Simulation summary

We ran DFT-r2SCAN on Al4Ba in I4/mmm and found that its calculated bandgap is 0.0 eV.

When Au2GaAl in P21/c is calculated with DFT-r2SCAN, the heat of formation is -0.3 eV/atom.

We ran r²SCAN+rVV10 on BeCdTe2 in Pmn21 and found that its rigidity modulus is 23.5 GPa, its elastic modulus is 60.8 GPa, its Poisson ratio (ν) is 0.29, its density ρ is 5.61 g cm⁻³, its B is 49.0 GPa and its universal elastic anisotropy index is 0.66.

We ran r²SCAN+rVV10 on Y5SiTe4 in I4/m and found that its energy width ΔE of the hyperbolic window is 0.00 eV and its ⟨ε2^inter⟩ (800–2500 nm) is 5.8.

We ran DFT-r2SCAN on Cr3Tl2O12 in Pbcn and found that its density-of-states mass of conduction electrons is 4.0 m0, its effective conduction band density of states (300 K) is 2e+20 per cm³, its ΔE to next CB is 0.00 eV, its hole effective mass is 7.0 m0, its density of states effective mass of holes is 5.6 m0 and its valence-band effective DOS at room temperature is 3.3e+20 per cm³.

When IrNiSr3O6 in R-3c is calculated with r²SCAN+U, the modulus of the nickel nuclear quadrupole coupling e²Qq/h is 24.6 MHz, the frequency of the uppermost Ni NQR line is 12.9 MHz, the Vzz(O) is 7.17 ×10²¹ V/m², the electric field gradient asymmetry η at the oxygen nucleus is 0.89, the modulus of the oxygen nuclear quadrupole coupling e²Qq/h is 4.44 MHz and the frequency of the uppermost O NQR line is 1.20 MHz.

When Au3ScY2 in P4/mmm is calculated with DFT-r2SCAN, the plasma energy ħω_p is 5.13 eV, the Fermi velocity vF (rms) is 6.28 ×10⁵ m/s, the product of electrical resistivity ρ and carrier mean free path λ is 12.3 ×10⁻¹⁶ Ω m², the min. plasma freq. is 4.44 eV, the plasma frequency along the direction where it is highest is 5.45 eV and the product of bulk resistivity and mean free path (ρ0λ) along the optimal axis is 10.8 ×10⁻¹⁶ Ω m².

We ran r²SCAN+U on Mn3Tl2O8 in C2/m and found that its maximum sphere-projected spin moment is 3.31 μ_B.

When InNaCs2I4 in P2/m is calculated with r²SCAN+rVV10, the atomic volume is 46 Å³ per atom.

We ran DFT-r2SCAN on Ir2YGeSi in P4/nmm and found that its atomic volume is 17 Å³ per atom.

When SmKF4 in Pnma is calculated with DFT-r2SCAN, the density-of-states mass of conduction electrons is 0.71 m0, the effective conduction band density of states (300 K) is 1.5e+19 per cm³, the ΔE to next CB is 0.02 eV, the hole effective mass is 18 m0, the density of states effective mass of holes is 23 m0 and the valence-band effective DOS at room temperature is 2.8e+21 per cm³.

When SrS2 in I4/mcm is calculated with GW (G0W0@r²SCAN), the calculated bandgap is 3.1 eV. As measured, SrS2 (C2/c) has a band gap of 2.47 eV (nanostructure, diffuse reflectance).

When InAgSc in P63/mmc is calculated with DFT-r2SCAN, the single-crystal elastic constant C11 is 165 GPa, the single-crystal elastic constant C12 is 66.7 GPa, the single-crystal elastic constant C13 is 46.4 GPa, the single-crystal elastic constant C33 is 109 GPa and the single-crystal elastic constant C44 is 33.5 GPa.

When CuNi2Y6 in Immm is calculated with DFT-r2SCAN, the shortest Ni–Ni bond length is 2.27 Å, the nearest-neighbour bond length d(Y–Ni) is 2.72 Å and the nearest-neighbour bond length d(Y–Cu) is 2.96 Å.

When Al2PdSc3 in P4/mmm is calculated with DFT-r2SCAN, the Vzz(Pd) is -4.12 ×10²¹ V/m², the electric field gradient asymmetry η at the palladium nucleus is 0.00, the modulus of the palladium nuclear quadrupole coupling e²Qq/h is 65.7 MHz, the frequency of the uppermost Pd NQR line is 19.7 MHz, the Vzz(Al) is -0.10 ×10²¹ V/m² and the electric field gradient asymmetry η at the aluminum nucleus is 0.00.

We ran DFT-HSE06 on ordered Ba0.5Sr1.5NpN3 in C2/m and found that its calculated bandgap is 1.6 eV.

We ran DFT-r2SCAN on Ga4Rh2La3 in C2/m and found that its atomic volume is 22 Å³ per atom.

When Bi4SnLa5 in I4/m is calculated with r²SCAN+rVV10, the normalized first moment of the occupied Sn 5p projected density of states about EF is -0.76 eV, the bismuth 6s occupation number per atom is 1.6, the normalized first moment of the occupied Bi 6s projected density of states about EF is -10.00 eV, the bismuth 6p occupation number per atom is 3.7 and the normalized first moment of the occupied Bi 6p projected density of states about EF is -1.49 eV.

We ran DFT-r2SCAN on MnV2Ti2 in I4/mmm (remark: metallic, and in good metals electrons carry most of the heat) and found that its bulk-to-shear modulus ratio is 2.21, its vl is 5.50 km s⁻¹, its S-wave velocity VS is 2.92 km s⁻¹, its vm is 3.26 km s⁻¹, its characteristic Debye temperature Θ is 396 K and its amorphous limit of the lattice thermal conductivity is 1.1 W/m·K.

We ran DFT-r2SCAN on Ti6Sn2O in I4/mmm and found that its Ti-projected spin moment magnitude from a calculation with spin-orbit coupling is 0.49 μ_B.

When Hg2Rb3Cl2F5 in I4/mmm is calculated with DFT-r2SCAN, the mh (∥ ab) is 1.8 m0.

We ran DFT-r2SCAN on Pt2FeSc in P4/mmm and found that its heat of formation is -0.8 eV/atom.

We ran DFT-r2SCAN on Zr2MgAs2 in P4/mbm and found that its small-sphere absorption in water over the 400–700 nm range is 11 μm²/μm³ and its small-sphere absorption in water over the 700–1350 nm range is 3.6 μm²/μm³.

When Co2N in Pbcn is calculated with DFT-r2SCAN, the nearest-neighbour bond length d(Co–N) is 1.87 Å.

We ran r²SCAN+U on CeTl3F6 in P21/c and found that its Ce-projected spin moment magnitude from a calculation with spin-orbit coupling is 0.92 μ_B and its total ms (with SOC) is 0.99 μB per formula unit.

When YNa2SbTe4 in P2/m is calculated with DFT-r2SCAN, the Eg (r2SCAN, no SOC) is 1.23 eV.

We ran r²SCAN+rVV10 on C14H8Cl4K2O5 in C2/c and found that its b-axis electron effective mass is 2.8 m0 and its effective mass of electrons along the crystallographic c axis is 3.3 m0.

When WTa5 in P4/mmm is calculated with DFT-r2SCAN, the position of the reflectivity dip is 550 nm and the reflectance R(λ_dip) is 44 %.

When Zr3I2Br4 in P3m1 is calculated with r²SCAN+rVV10, the energy spacing of the two uppermost valence bands is 0.36 eV.

We ran DFT-r2SCAN on ordered Mg0.5Cd0.5GeO3 in C2/c and found that its E above hull is 30 meV atom⁻¹, its cohesive energy (E_coh) is 4.73 eV/atom and its density ρ is 5.23 g cm⁻³.

We ran DFT-r2SCAN on Y3Ag3Al8 in Immm and found that its small-sphere absorption in water over the 400–700 nm range is 11 μm²/μm³ and its small-sphere absorption in water over the 700–1350 nm range is 3.6 μm²/μm³.

When Rh6SrB4 in P6/mmm is calculated with DFT-r2SCAN, the small-sphere absorption in water over the 400–700 nm range is 22 μm²/μm³ and the small-sphere absorption in water over the 700–1350 nm range is 6.0 μm²/μm³.